compound, symmetry, system, functional, ΔE_f [eV atom⁻¹], observed
cubic NiSeSn, P2_13, -, DFT (r2SCAN), -0.35, -
B2 RhGa, Pm-3m, -, DFT (r2SCAN), -0.72, "formation enthalpy -146 kJ/mol, or -0.759 eV per atom (give or take 0.024, by direct synthesis calorimetry)"
monoclinic AgMn16Rh15Si16, Cm, -, DFT (r2SCAN), -0.67, -
alpha-sodium vanadium trioxide, C2/c, -, r2SCAN+U, -2.39, formation enthalpy -2.38 eV/atom
monoclinic O6Sr5Y, C2/m, -, DFT (r2SCAN), -2.98, -
Pb4CrSn11Te16, I4/mmm, -, r2SCAN+rVV10, -0.31, -
monoclinic ordered Cd0.25Zn1.75Ta2O7, C2, without spin polarization, r2SCANh, -2.50, -
Ca6Cd2O, C2/m, -, r2SCAN+rVV10, -0.85, -
orthorhombic Hf24PbSi15, Imm2, -, DFT (r2SCAN), -0.78, -
La7InNb24O72, P1, -, DFT (r2SCAN), -3.05, -
Y3GeN2, P63/mmc, -, r2SCAN+rVV10, -1.58, -
Mg3Nb2O8, C2/m, -, DFT (r2SCAN), -2.95, -
monoclinic CuKPdSe5, P2_1/m, -, DFT (r2SCAN), -0.50, -
monoclinic Ca2IrO6Rh, P2_1/c, -, DFT (r2SCAN), -1.91, -
monoclinic S6Sb3Te, P2_1/m, -, r2SCAN+rVV10, -0.14, -
rhombohedral Al4C3, R-3m, -, DFT (r2SCAN), -0.22, "formation enthalpy -208 kJ/mol (powder, 298.15 K, oxygen bomb combustion calorimetry)"
α-tricalcium dinitride, -, without spin polarization, DFT (r2SCAN), -0.95, Ca3N2 (Ia-3): formation enthalpy -436.4 kJ/mol (298 K)
VFeAs2, Pbcn, -, DFT (r2SCAN), -0.36, -
orthorhombic Hf2NTi, Immm, -, DFT (r2SCAN), -1.02, -
tetragonal ordered Al2SiTe0.9375Se0.0625, P-4, -, HSEsol, -0.20, -
ilmenite-type zinc metasilicate, R-3, -, DFT (r2SCAN), -2.38, ZnSiO3 (phase not stated): formation enthalpy -1232 kJ/mol (298 K)
cubic Cu6O8Zn, Fm-3m, -, DFT (r2SCAN), -0.80, -
orthorhombic Li13Mg3, Amm2, -, r2SCAN+rVV10, -0.01, -
Nd2Co13Ru4, R3m, -, DFT (r2SCAN), 0.06, -
monoclinic BiScSe3, P2_1/m, -, r2SCAN+rVV10, -1.17, -
trigonal O6PdSb2, P-31m, -, DFT (r2SCAN), -1.22, -
CeSi2, I41/amd, -, DFT (r2SCAN), -0.68, formation enthalpy -50 kcal/mol (298 K)
beta-GaS, P63/mmc, -, rVV10, -0.67, formation enthalpy -194.1 kJ/mol (298 K)
cubic Ga3Ni4Ti, Im-3m, -, DFT (r2SCAN), -0.39, -
rhombohedral Gd2C (digadolinium carbide), R-3m, -, r2SCAN+rVV10, -0.34, -
orthorhombic Ag2CuPS4, Pmn2_1, -, hybrid DFT (HSE06), -0.31, -
K3Mn2O8, R-3m, -, DFT (r2SCAN), -1.73, -